Simulation summary

Task: estimate the DFT (PBEsol) result for a (001)-oriented film of lithium iodide (thickness: approx. 15 Å).
Answer: electron affinity 1.74 eV

Task: estimate the r²SCAN+D3(BJ) result for a 2D sheet of Bi$_{2}$Sb$_{4}$Se$_{6}$Te$_{3}$ (space group C2/m, monoclinic) (thickness 1 layer).
Answer: electron affinity 4.62 eV

Q: What does PBE+D3(BJ) give for the (010) surface of MgZn$_{3}$O$_{4}$ (space group Cm, monoclinic) (6.5 Å thin film)?
A: The electron affinity is 4.12 eV.

Task: estimate the PBE+rVV10L result for the (11$\bar{2}$0) surface of wurtzite aluminum phosphide (space group P6$_{3}$mc, hexagonal) (7.8 Å thin film).
Answer: electron affinity 3.97 eV

Measurements on InP (cubic, F-43m) find an electron affinity of 4.4 eV.
Q: What does HSE06@PBE give for the (10$\bar{1}$0) surface of wurtzite indium phosphide (space group P6$_{3}$mc, hexagonal) (3.6 Å thin film)?
A: The electron affinity is 3.14 eV.

Q: What does DFT (PBEsol) give for the (11$\bar{2}$0) surface of GaAlNAs (space group R3m, rhombohedral) (5.4 Å thin film)?
A: The electron affinity is 4.74 eV.

Task: estimate the r²SCAN+rVV10 result for the (010) surface of Ga$_{2}$AlAsSb$_{2}$ (space group Imm2, orthorhombic) (8.6 Å thin film).
Answer: electron affinity 3.97 eV

Q: What does HSE06@PBE give for the (110) surface of LaSO (space group Cmce) (5.4 Å film)?
A: The electron affinity is 1.38 eV.

Task: estimate the DFT (PBE) result for the (010) surface of Sc$_{2}$TaNbO$_{8}$ (space group Cmmm, orthorhombic) (6.9 Å thin film).
Answer: electron affinity 3.98 eV

Task: estimate the DFT (PBEsol) result for the (100) surface of Cd5Se2Te3 (space group I-4m2) (9.0 Å film).
Answer: electron affinity 4.11 eV

In the lab, the (110) surface of GaP (F-43m) shows an electron affinity of 3.74 eV ((110) face, photoemission ionisation energy less the band gap).
Q: What does HSE06@PBE give for the (110) surface of gallium phosphide (7.7 Å thin film)?
A: The electron affinity is 3.88 eV.

Task: estimate the DFT (PBE) result for the (100) surface of HZO (space group Pmmn, orthorhombic) (5.4 Å thin film).
Answer: electron affinity 2.24 eV

Q: What does optB88-vdW give for the (110) surface of zinc-blende silicon carbide (4.6 Å layer with hydrogen surface passivation)?
A: The electron affinity is 2.59 eV.

Q: What does HSE06@PBE give for a 2D sheet of In$_{2}$Ga$_{2}$S$_{3}$Te (space group Cm, monoclinic) (2L)?
A: The electron affinity is 4.07 eV.

Q: What does revPBE+D3(BJ) give for a 2D sheet of portlandite CaH$_{2}$O$_{2}$ (2L)?
A: The electron affinity is 1.01 eV.

Q: What does r2SCAN meta-GGA give for a 2D sheet of SnSiSSe$_{3}$ (remark: doubtful)?
A: The electron affinity is 5.61 eV.

Task: estimate the r²SCAN+D3(BJ) result for a 2D sheet of Al$_{2}$InGaSe$_{4}$ (remark: doubtful).
Answer: electron affinity 3.89 eV

Task: estimate the PBE+D3(BJ) result for a sheet of SnPtS4 (space group C2/m) (3 layers).
Answer: electron affinity 5.11 eV

Task: estimate the DFT-LDA result for the (001) surface of scheelite-type CaZnF$_{4}$ (5.5 Å thin film).
Answer: electron affinity 2.95 eV

Task: estimate the DFT (PBEsol) result for the (11-20) surface of GaAl2P3 (space group P3m1) (5.8 Å film).
Answer: electron affinity 5.21 eV

Q: What does PBE+D3(BJ) give for a 2D sheet of SnGeSb$_{4}$Te$_{8}$ (space group Cm, monoclinic) (thickness 1 layer) (remark: doubtful)?
A: The electron affinity is 4.71 eV.

Measurements on ZnO (P63mc) find an electron affinity of 4.3 eV.
Task: estimate the DFT (PBEsol) result for the (110) surface of body-centered tetragonal zinc oxide (17.6 Å thin film).
Answer: electron affinity 5.09 eV

In the lab, TiO2 (phase not stated) shows an electron affinity of 4.1 eV.
Q: What does DFT (PBEsol) give for the (010) surface of brookite (titanium dioxide) (9.2 Å thin film)?
A: The electron affinity is 5.35 eV.

Q: What does rev-vdW-DF2 give for a 2D sheet of Hf$_{2}$Sn$_{2}$S$_{3}$Se$_{5}$ (space group Cm, monoclinic) (thickness 1 layer) (remark: doubtful)?
A: The electron affinity is 5.28 eV.